HSE06 hybrid DFT gives Mg5BaP4 in #164 (+2.25% uniaxial strain along [1-100]) a computed band gap of 1.48 eV.
WC predicts that YBS3 in #12 has a computed band gap of 1.50 eV.
HSE03 predicts that MgO in P63mc (on the lattice of ZnO) has a computed band gap of 5.05 eV. As measured, unstrained MgO (Fm-3m) has a band gap of 7.8 eV.
rVV10 predicts that PtS2O8 in #12 has a computed band gap of 1.65 eV.